Calculated properties

hauerite (manganese disulfide) by r2SCAN+D4 -> volume 18.2 Å³/atom; vs experiment: volume 18.76 Å³/atom (diffraction)
B33 PtHf by GGA-PBE -> volume 19.0 Å³/atom; vs experiment: PtHf (Pm-3m): volume 16.85 Å³/atom (diffraction)
chalcopyrite cadmium germanium arsenide by GGA-PBE -> volume 26.3 Å³/atom
zabuyelite (Li2CO3) (space group C2/c) by AM05 -> volume 10.0 Å³/atom; vs experiment: volume 9.74 Å³/atom (diffraction)